| formula | space group | case | functional | remark | result | observed |
|---|---|---|---|---|---|---|
| orthorhombic ditungsten carbide | - | +1.6% [001] uniaxial strain | PBEsol | - | lattice constant a 4.682 Å; lattice constant b 6.028 Å; lattice constant c 5.265 Å; density 16.97 g/cm³; mean distance to the nearest neighbour 2.100 Å; shortest distance from W to its first shell of neighbours 2.100 Å | W2C (Pbcn): a = 4.719, b = 6.017, c = 5.181 Å (single crystal, single-crystal X-ray diffraction, on the paper's own axes); unstrained W2C (hexagonal close-packed, P63/mmc): density 17.2 g/cm³ (given as specific gravity) |
| PbFCl-type lanthanum oxychloride | - | - | HSE06@PBE | - | calculated band gap 6.39 eV | - |
| WTiSi4 | C2/m, monoclinic | - | PET-MAD-S 1.6 (machine-learned potential) | - | shear modulus (Hill average) 133.0 GPa; Young's modulus (Hill average) 311.2 GPa | - |
| Ti2MnSn | Fm-3m, cubic | - | PBEsol | doubtful | density 7.195 g/cm³; mean distance to the nearest neighbour 2.723 Å; lattice constant a 6.288 Å; mean distance from the Ti site to its 8 nearest neighbours 2.723 Å | - |
| MgZnTe2 | P3m1, trigonal | - | LDA | - | energy of formation -0.60 eV/atom | - |
| B3N2P | Cm, monoclinic | - | PBEsol | - | shortest distance from B to its first shell of neighbours 1.543 Å; longest distance from B to its first shell of neighbours 1.675 Å | - |
| Al4HfZrC5 | R3m, rhombohedral | uniaxially strained by +1.5% along [11-20], zero transverse strain | AM05 | - | calculated band gap 0.00 eV | - |
| AlIn5As6 | Cm, monoclinic | +1% [010] uniaxial strain | SCAN | - | calculated band gap 0.27 eV | - |
| Mn4InO8 | P63mc, hexagonal | - | r2SCAN | - | calculated gap between filled and empty bands at the mesh's k-points, which can be wider than the band gap (0 if under 0.1 eV) 0.00 eV | - |
| Ge4Si | Imma, orthorhombic | +3% (001) biaxial strain, out-of-plane dimension fixed | PBEsol | - | mean distance to the nearest neighbour 2.475 Å; shortest distance from Si to its first shell of neighbours 2.429 Å; longest distance from Si to its first shell of neighbours 2.462 Å | - |
| Pt | Fm-3m | - | GFN1-xTB (tight binding) | - | volume 17.3 Å³/atom | volume 15.09 Å³/atom (diffraction) |
| CrMoCN | P-6m2 | at 4 GPa | PBEsol | - | change in volume -1.058 % | - |
| cesium manganese iodide (CsMnI3) | P63/mmc, hexagonal | - | r2SCAN | - | volume 41.3 Å³/atom | volume 40.42 Å³/atom (diffraction) |
| TiMoS4 | Pm, monoclinic | - | GFN1-xTB (tight binding) | - | bulk modulus 50 GPa | - |
| WTiC | R3m | - | PBE | - | volume 12.8 Å³/atom | - |
| Nb3Mo5 | C2/m, monoclinic | - | PBEsol | - | density of states within about 0.2 eV of the Fermi level 0.527 states/eV per atom | - |